Simulation summary

Experiment gives CF4 (C2/c) a volume of 13.32 Å³/atom (diffraction). We ran vdW-DF-cx on monoclinic CF4 in No. 15 and found that its V/N is 13 Å^3/atom.
When VPd6Au2 in C2/m is calculated with PBEsol+DMFT, the maximum dynamically screened moment of a d shell in the paramagnetic state is 1.654 μ_B, the max. instantaneous d moment is 2.403 μ_B and the m*/m_band is 2.000.
We ran HSE06+D3 on monoclinic C5H5NO3S in No. 14 (P = 3 GPa) and found that its theoretical energy band gap is 4.3 eV.
We ran r2SCAN+D3(BJ) on TaPt3Se8 in C2/m (at 2 GPa) and found that its V/N is 21 Å^3/atom.
We ran PET-OMat-S (machine-learned potential) on hexagonal MnU2 in No. 191 and found that its G_VRH is 65.92 GPa, its modulus of elasticity (Hill average) is 177.1 GPa, its elastic stiffness c11 is 300.9 GPa, its elastic stiffness c12 is 225.4 GPa, its elastic stiffness c13 is 96.53 GPa and its elastic stiffness c33 is 286.0 GPa.
We ran PET-OMat-S (machine-learned potential) on LaEuMn2O6 in P4/mmm (remark: without LO-TO splitting) and found that its top zone-centre optical mode is 608 cm⁻¹.
When trigonal Mg4S2SeTe in No. 156 is calculated with PBEsol, the heat of formation is -1.2 eV atom⁻¹.
When hexagonal ZrHf in No. 187 is calculated with WC, the theoretical energy band gap is 0.0 eV.
When tetragonal LaCd5Sr4 in No. 123 is calculated with PBEsol, the density of electronic states g(E) within roughly 0.2 eV on either side of the Fermi level is 0.765 states/eV per atom, the G_VRH is 18.35 GPa, the modulus of elasticity (Hill average) is 46.12 GPa, the elastic stiffness c11 is 45.89 GPa, the elastic stiffness c12 is 24.97 GPa and the elastic stiffness c13 is 23.70 GPa.
We ran HSE06 on tetragonal SnZnPb2Te4 in No. 123 (P = 1 GPa) and found that its density of electronic states g(E) within roughly 0.2 eV on either side of the Fermi level is 0.083 states/eV per atom.
We ran PET-OMat-S (machine-learned potential) on Sc4RuPd2Zn in R-3m and found that its heat of formation is -0.7 eV atom⁻¹.
When triclinic GaS2 in No. 2 is calculated with r2SCAN+D3(BJ), the B0 is 26 GPa.